HSEsol predicts that H4Mg2O10Pt2Sn in R-3 has a calculated minimum direct band gap of 4.03 eV, a density of 4.58 g/cm³ and an energy above the lowest-energy combination of other phases of 103 meV per atom. HSE06 predicts that indium(II) sulfide in Cm has a calculated minimum direct band gap of 0.92 eV. Measurements on InS (β, orthorhombic) find a smallest direct gap of 2.58 eV. HSE06 predicts that Ga2O7Si2 in P-1 (spin-unpolarized) has a calculated minimum direct band gap of 6.01 eV and a density of 4.19 g/cm³. HSE06 predicts that AlVO3 in R3c has a calculated minimum direct band gap of 2.98 eV. HSE06 gives Al4C4Si in Pnma a calculated minimum direct band gap of 2.06 eV. In the lab, Al4C4Si (hexagonal wurtzite-type Al4C4Si, P63mc) shows a smallest direct gap of 3.2 eV (phase modulated spectroscopic ellipsometry). HSE06 predicts that Br4GeI2Zn in C2/c has a calculated minimum direct band gap of 3.65 eV and a calculated Eg^SOC of 3.35 eV. HSE06 gives Ac2MgGeO6 in R32 a calculated minimum direct band gap of 3.88 eV, a calculated Eg^SOC of 3.76 eV, a density of 8.78 g/cm³ and an energy above the lowest-energy combination of other phases of 60 meV per atom. HSE06 gives Lu3CuGeS7 in P63 a calculated minimum direct band gap of 2.64 eV and a calculated Eg^SOC of 2.63 eV. HSE06+D3 predicts that vacancy-ordered double perovskite caesium hafnium chloride has a calculated minimum direct band gap of 5.55 eV, a calculated Eg^SOC of 5.46 eV, a density of 4.02 g/cm³ and an energy above the lowest-energy combination of other phases of -71 meV per atom. As measured, it has an optical gap of 5.6 eV (powder, photoluminescence excitation maximum of the intrinsic 375 nm emission) and a density of 3.9 g/cm³ (single crystal). HSE06 gives O5Sc2Zr in Cmcm a calculated minimum direct band gap of 6.32 eV. HSE06 gives MgAl2Se4 in I-4 a calculated minimum direct band gap of 3.79 eV and a calculated Eg^SOC of 3.66 eV. HSE06 predicts that Al4Sb2Te3 in Imm2 has a calculated minimum direct band gap of 1.62 eV and a calculated Eg^SOC of 1.49 eV. HSE06 predicts that titanium(IV) oxide in Pbca has a calculated minimum direct band gap of 3.73 eV. In experiments on TiO2 (anatase, I41/amd), the smallest direct gap is 3.5 eV. HSE06 predicts that CaDyScO4 in Pnma (remark: 4f levels left out) has a calculated minimum direct band gap of 5.05 eV and a calculated Eg^SOC of 5.04 eV. r2SCAN gives Ca4S3Se2Sn in Cmcm a calculated minimum direct band gap of 0.58 eV. HSE06 gives KPbCl3 in Pnma a calculated minimum direct band gap of 3.63 eV.